{"compound": "211 MAX phase AlTa2C", "method": "PET-OMat, harmonic, on a structure that the potential relaxed and DFT didn't", "remark": "without LO-TO splitting", "top optical phonon [cm-1]": 659}
{"compound": "cryolite-type potassium hexafluoroyttrate", "space_group": "P21/c, #14", "method": "hybrid DFT (HSE06)", "remark": "without LO-TO splitting", "top optical phonon [cm-1]": 460}
{"compound": "anatase titanium dioxide", "space_group": "I41/amd, #141", "method": "r2SCAN0", "remark": "without LO-TO splitting", "top optical phonon [cm-1]": 658, "experiment": "highest zone-centre phonon 639 cm⁻¹ (anatase, powder, Raman)"}
{"compound": "huebnerite manganese tungstate", "method": "r2SCAN+U", "remark": "without LO-TO splitting", "top optical phonon [cm-1]": 872, "experiment": "highest zone-centre phonon 885 cm⁻¹ (wolframite, 298 K, highest Raman-active mode, Ag; infrared modes not listed, Raman spectroscopy)"}
{"compound": "NaCl-type strontium selenide", "method": "r2SCAN+rVV10", "remark": "without LO-TO splitting", "top optical phonon [cm-1]": 140, "experiment": "zone-centre TO phonon 141 cm⁻¹"}
{"compound": "monoclinic gallium telluride", "method": "r2SCAN0", "remark": "without LO-TO splitting", "top optical phonon [cm-1]": 293, "experiment": "highest zone-centre phonon 283.8 cm⁻¹ (monoclinic, angle-resolved polarized Raman)"}
{"compound": "roquesite (copper indium sulfide)", "method": "AM05", "remark": "without LO-TO splitting", "top optical phonon [cm-1]": 316, "experiment": "highest zone-centre phonon 328 cm⁻¹ (infrared spectroscopy)"}
{"compound": "tetragonal neodymium vanadate", "method": "BEEF-vdW", "remark": "without LO-TO splitting", "top optical phonon [cm-1]": 851, "experiment": "highest zone-centre phonon 871.1 cm⁻¹ (Raman)"}
{"compound": "chalcopyrite copper gallium sulfide", "method": "B3LYP", "remark": "without LO-TO splitting", "top optical phonon [cm-1]": 344, "experiment": "highest zone-centre phonon 372 cm⁻¹ (chalcopyrite, Raman spectroscopy)"}
{"compound": "WTe2 (tungsten ditelluride)", "space_group": "Pmn21, #31", "method": "OFR2", "remark": "without LO-TO splitting", "top optical phonon [cm-1]": 238}
{"compound": "orthorhombic molybdenum trioxide", "method": "rVV10", "remark": "without LO-TO splitting", "top optical phonon [cm-1]": 994, "experiment": "highest zone-centre phonon 996 cm⁻¹ (298 K, b_u Mo-O1 stretch, infrared spectroscopy)"}
{"compound": "galena (lead sulfide)", "method": "PET-OMat, harmonic, on a structure that the potential relaxed and DFT didn't", "remark": "without LO-TO splitting", "top optical phonon [cm-1]": 43, "experiment": "highest zone-centre phonon 65 cm⁻¹ (at 300 K)"}